Within DFT-PBE, Al2Th (P6/mmm) is found to have a heat of formation of -0.45 eV per atom. In the lab, Al2Th (P6/mmm) shows a formation enthalpy of -140 kJ/mol, or -0.485 eV/atom (298 K, direct synthesis calorimetry). Co2V2B6H (Amm2) was studied in DFT-r2SCAN, where its net magnetization equals 0.00 Bohr magnetons per atom. Sn4Ir4Ba3 (I-43m) was studied in r2SCAN+rVV10, where its net magnetization equals 0.00 Bohr magnetons per atom. 15R-ZnS (R3m) was studied in DFT-HSE06, where its heat of formation equals -0.97 eV per atom. As measured, ZnS (β, F-43m) has a formation enthalpy of -203 kJ/mol. Within DFT-r2SCAN, RhLiO2 (Fd-3m) is found to have a V/N of 9.5 A^3/atom. The (331) surface of Ti2RuPd (Fm-3m) was studied in r2SCAN+rVV10, where its surface energy γ equals 2.29 J/m^2. Within DFT-HSE06, Cs2(HF2)I (P4/mbm) is found to have a calculated band gap Eg of 5.11 eV. Within DFT-r2SCAN, Mo3Ge4Si2 (I4/mmm) is found to have a heat of formation of -0.20 eV per atom. Within DFT-HSE06, TlSe-type InTlTe2 is found to have a calculated minimum vertical gap between the valence and conduction bands of 1.10 eV. CoLaSi3O9 (P-6c2) was studied in DFT-r2SCAN, where its net magnetization equals 0.00 Bohr magnetons per atom. Within VASP (PBE), Ge in Si(001) at +2% strain under As at Δμ = −0.1 eV is found to have a surface energy per unit area of 0.484 J/m^2, a potential for clearing of -0.836 eV, an averaged surface stress of 1.72 N/m, a distance from a phase boundary of 0.72 eV and an E_segr of -0.0869 eV. BiPdLi2 (F-43m) was studied in r2SCAN+rVV10, where its net magnetization equals 0.00 Bohr magnetons per atom.